Computed values

formula & symmetry & system & theory & remark & result & expt. \\
\hline
OsSi4P4 & P1 & - & r²SCAN & - & lattice constant a 4.963 Å; unit cell dimension b 5.637 Å; unit-cell edge length c 6.191 Å; density 4.663 g/cm³; mean distance to the closest neighbouring atom 2.274 Å & - \\
Y2ZnIn & P4/mmm & uniaxially strained by +2.4% along [001] & r²SCAN & - & mean transverse strain ε_trans -0.886 % & - \\
In5P2As3 & Imm2 & - & OFR2 & - & ΔH_f -0.31 eV atom⁻¹ & - \\
AlIn3S6 & Cm & - & mBJ & doubtful & directionally averaged hole effective mass (harmonic mean) 1.142 m0 & - \\
EuY2O4I & P4/mmm & - & HSE & - & net spin moment 0.75 μB per atom & - \\
chlorine azide & Cmc2_1 & - & r2SCAN+D3(BJ) & doubtful & lattice constant a 5.565 Å; unit-cell edge length c 4.201 Å & - \\
Mg2Ti2Au2AgZn & P-4m2 & - & GGA-PBEsol & - & c33 138.5 GPa; c44 82.49 GPa; polycrystalline Poisson's ratio ν (Hill average) 0.328; v_L (polycrystal) 4.430 km/s; polycrystalline shear wave velocity 2.242 km/s; elastic-constant Debye temperature T_D 293.9 K & - \\
Ti3Zr & P-6m2 & lattice fixed to that of Sc3Zr & HISS+SOC & - & density of states within about 0.2 eV of the Fermi energy 0.838 states/eV per atom; average electron speed at the Fermi level 3.167 10⁵ m/s & - \\
SrMgZn & P4/nmm & - & GGA-PBEsol & - & ΔH_f -0.15 eV atom⁻¹ & - \\
hawleyite (cadmium sulfide) & - & +1% (110) biaxial strain & GGA-PBEsol & - & energy relative to the unstrained structure 1.172 meV atom⁻¹; mean biaxial stress (tension positive) 0.909 GPa & - \\
tin telluride & P4_2/mmc & lattice fixed to that of PtTe & rev-vdW-DF2 & doubtful & density of states within about 0.2 eV of the Fermi energy 0.528 states/eV per atom & - \\
Mg2PtAg & Cmmm & - & PET-MAD-S 1.6 (machine-learned potential) & - & frequency of the lowest Γ-point optical mode (negative values denote imaginary frequencies) 22.48 cm^-1 & - \\
Ta2TiCo9 & P-3m1 & (0001)-plane biaxial strain: +3%, cell clamped out of plane & GGA-PBEsol & without LO-TO splitting & top zone-centre optical mode 268 cm^-1 & - \\
Mo3VSi4 & Pmmm & - & HSE & - & calculated band gap 0.00 eV & - \\
Ba2InBiO6 & R-3 & - & GGA-PBEsol & - & calculated minimum direct band gap 0.672 eV & - \\
LaSc4 & I4/mmm & uniaxially strained by +2.4% along [001] & GGA-PBEsol & - & lattice constant a 3.274 Å; unit-cell edge length c 24.04 Å; density 4.109 g/cm³; mean distance to the closest neighbouring atom 3.240 Å; shortest Sc–X distance (X in the first shell) 3.232 Å; maximum distance from Sc to its first-shell neighbors 3.500 Å & - \\
TiIrCoGe & I-4m2 & +1% uniaxial strain along [001] & HSE & - & volume per atom 13.3 Å^3/atom & - \\
MgV2F6 & C2/m & - & rVV10 & not the ground state & frequency of the lowest Γ-point optical mode (negative values denote imaginary frequencies) 80.78 cm^-1 & - \\
Ti2Sn & P6_3/mmc & -1.5% (0001) biaxial strain & PET-OMat-S (machine-learned potential) & - & volume per atom 17.9 Å^3/atom & unstrained Ti2Sn (P63/mmc): volume 17.81 Å³/atom (diffraction) \\
Na2SrPbCl6 & R3 & - & r2SCAN+SOC & doubtful & directionally averaged hole effective mass (harmonic mean) 9.162 m0 & - \\
Cu2TiCl6 & R3 & - & rVV10 & - & ΔH_f -1.24 eV atom⁻¹ & - \\
SnGeSe4 & C2/m & +1.5% (100) biaxial strain & HSE06+D3(BJ) & - & calculated band gap 0.83 eV & - \\
potassium dichloroiodate & P6_3/mmc & - & r2SCAN+D3(BJ)-ATM & - & volume per atom 40.4 Å^3/atom & KICl2 (P21/c): volume 33.47 Å³/atom (diffraction) \\
PrAlSe2 & Pm & lattice fixed to that of PrGaSe2 & HSE & - & largest atomic spin magnetic moment 1.916 μ_B & - \\
YAl2B2N5 & Imm2 & - & SCAN & - & directionally averaged hole effective mass (harmonic mean) 1.525 m0 & - \\
Pd3PtSn4 & Pm & - & r2SCAN+SOC & doubtful: it includes the strain energy of another functional's geometry & ΔH_f -0.51 eV atom⁻¹ & - \\
KYRuH6 & F-43m & - & PBE0 & - & polycrystalline Poisson's ratio ν (Hill average) 0.280; v_L (polycrystal) 5.147 km/s; polycrystalline shear wave velocity 2.846 km/s; elastic-constant Debye temperature T_D 428.9 K & - \\
Sc2TeS & P6_3/mmc & - & r²SCAN & doubtful & ρ_ab (phonon-limited, 300 K) 30.63 μΩ-cm; ρ_c (phonon-limited, 300 K) 71.81 μΩ-cm; λ_ep 0.113; electron mean free path at room temperature 12.93 nm & - \\
Cs2Cu2TeSe & Pm & - & HSE & - & calculated band gap 2.62 eV & - \\
In4Se3S & Pm & - & HSE06+D3(BJ) & - & ΔH_f -0.62 eV atom⁻¹ & - \\
CaHOBr & P6_3mc & lattice fixed to that of SrHOBr & HSE & - & frequency of the lowest Γ-point optical mode (negative values denote imaginary frequencies) 38.09 cm^-1 & - \\
ScAuS2 & P3m1 & - & HSE & - & ΔH_f -1.21 eV atom⁻¹ & - \\